Within SCAN, an ultrathin sheet of tantalum ditelluride (remark: without LO-TO splitting) is found to have a highest Γ-point phonon frequency of 227 1/cm.
Within PET-MAD-S 1.6 (machine-learned potential), AlGa2P2As (Imm2, no. 44) (remark: without LO-TO splitting) is found to have a highest Γ-point phonon frequency of 420 1/cm.
Within MACE-MPA-0+D3(BJ) (machine-learned potential), MgSe (P63mc) (on the lattice of MgS) (remark: without LO-TO splitting) is found to have a highest Γ-point phonon frequency of 393 1/cm.
Within SevenNet-0 (machine-learned potential), ZnMnS2 (R3m, no. 160) (remark: not the ground state; without LO-TO splitting) is found to have a highest Γ-point phonon frequency of 299 1/cm.
titanium orthosilicate (Cmmm, no. 65) was studied in SCAN (remark: without LO-TO splitting), where its highest Γ-point phonon frequency equals 878 1/cm.
Within EAM (force field), Au2Pb (Fd-3m, no. 227) (-1% (001) biaxial strain) (remark: without LO-TO splitting) is found to have a highest Γ-point phonon frequency of 130 1/cm.
ordered Cd0.75Mg0.25Se (P-43m, no. 215) was studied in PET-MAD-S 1.6 (machine-learned potential) (remark: without LO-TO splitting), where its highest Γ-point phonon frequency equals 277 1/cm.
NiAgIn (P3m1, no. 156) was studied in SevenNet-0 (machine-learned potential) (remark: without LO-TO splitting), where its highest Γ-point phonon frequency equals 167 1/cm.
Within PET-OMAD-S (machine-learned potential), CaCdMg10 (P6/mmm) (remark: without LO-TO splitting) is found to have a highest Γ-point phonon frequency of 354 1/cm.
LiNaClBr (R3m, no. 160) was studied in DFT-PBEsol (remark: without LO-TO splitting), where its highest Γ-point phonon frequency equals 306 1/cm.
Within MACE-MPA-0 (machine-learned potential), Sn2ZrHfO6 (R3m, no. 160) (remark: without LO-TO splitting) is found to have a highest Γ-point phonon frequency of 735 1/cm.
Rb2FBr (P4/mbm, no. 127) (at 8 GPa) was studied in DFT-PBE (remark: without LO-TO splitting), where its highest Γ-point phonon frequency equals 263 1/cm.
Sc2WN2O2 (P-6m2) was studied in MACE-MPA-0 (machine-learned potential) (remark: without LO-TO splitting), where its highest Γ-point phonon frequency equals 598 1/cm.
Within vdW-DF, LaIr3Si2 (P6/mmm, no. 191) (remark: without LO-TO splitting) is found to have a highest Γ-point phonon frequency of 400 1/cm.
CoIn3 (P63/mmc, no. 194) was studied in DFT-PBEsol (remark: without LO-TO splitting), where its highest Γ-point phonon frequency equals 227 1/cm.
Within MACE-MPA-0 (machine-learned potential), Au5Sb (R32, no. 155) (remark: without LO-TO splitting) is found to have a highest Γ-point phonon frequency of 110 1/cm.
yttrium platinum bismuthide (F-43m, no. 216) was studied in CHGNet 0.3.0+D3(BJ) (machine-learned potential) (remark: without LO-TO splitting), where its highest Γ-point phonon frequency equals 116 1/cm.
Within GFN1-xTB (tight binding), CaF2-type cobalt disilicide ((110)-plane biaxial strain: +1.6%, cell clamped out of plane) (remark: without LO-TO splitting) is found to have a highest Γ-point phonon frequency of 310 1/cm.
Within r²SCAN+D3(BJ), carbon (Fd-3m, no. 227) (remark: without LO-TO splitting) is found to have a highest Γ-point phonon frequency of 1331 1/cm. As measured, C (Fd-3m) has a highest zone-centre phonon of 1333 cm⁻¹ (diamond, single crystal, confocal micro-Raman).
Within DFT-PBEsol, Ga2AlN2Sb (Imm2, no. 44) (remark: without LO-TO splitting) is found to have a highest Γ-point phonon frequency of 722 1/cm.
Within PET-OMat-S (machine-learned potential), ZrPd6Ge3Si3 (P-6m2, no. 187) (remark: without LO-TO splitting) is found to have a highest Γ-point phonon frequency of 385 1/cm.
Within DFT-PBE, CdSiN2 (R3m, no. 160) (at 4 GPa) (remark: without LO-TO splitting) is found to have a highest Γ-point phonon frequency of 1069 1/cm.
Ba4TiSnO8 (C2/m, no. 12) was studied in rigid-ion Morse (force field) (remark: without LO-TO splitting), where its highest Γ-point phonon frequency equals 700 1/cm.
CuBiCl4 (R-3m, no. 166) was studied in PET-MAD-S 1.6 (machine-learned potential) (remark: without LO-TO splitting), where its highest Γ-point phonon frequency equals 273 1/cm.
Within PBE+D3(BJ), WMoSe4 (P-6m2) (remark: without LO-TO splitting) is found to have a highest Γ-point phonon frequency of 349 1/cm.
Within PBE+D3(BJ), 2H-WSe2 (P63/mmc) (+1% biaxial strain in the (0001) plane, other dimensions held) (remark: without LO-TO splitting) is found to have a highest Γ-point phonon frequency of 302 1/cm. Measurements on unstrained WSe2 (P63/mmc) find a highest zone-centre phonon of 310 cm⁻¹ (resonant Raman scattering).
Within DFT (LDA), CdPbSn (Fmmm, no. 69) (remark: without LO-TO splitting) is found to have a highest Γ-point phonon frequency of 173 1/cm.
Within PET-OMat-S (machine-learned potential), ordered PdSi0.25Ge0.75 (Pm, no. 6) (remark: without LO-TO splitting) is found to have a highest Γ-point phonon frequency of 321 1/cm.
Within DFT (LDA), chalcopyrite cadmium germanium arsenide (I-42d, no. 122) (-0.75% (001) biaxial strain) (remark: without LO-TO splitting) is found to have a highest Γ-point phonon frequency of 264 1/cm. Experimentally, unstrained CdGeAs2 (I-42d) has a highest zone-centre phonon of 273.7 cm⁻¹ (room-temperature micro-Raman).
Within MACE-MPA-0 (machine-learned potential), SnSb2S2Te2 (I-4m2, no. 119) (remark: without LO-TO splitting) is found to have a highest Γ-point phonon frequency of 221 1/cm.
Within DFT-PBE, CdHgS2 (Pmn21) (remark: without LO-TO splitting) is found to have a highest Γ-point phonon frequency of 269 1/cm.
Ti2Ag (I4/mmm) (on the lattice of Zr2Ag) was studied in DFT-PBEsol (remark: without LO-TO splitting), where its highest Γ-point phonon frequency equals 226 1/cm.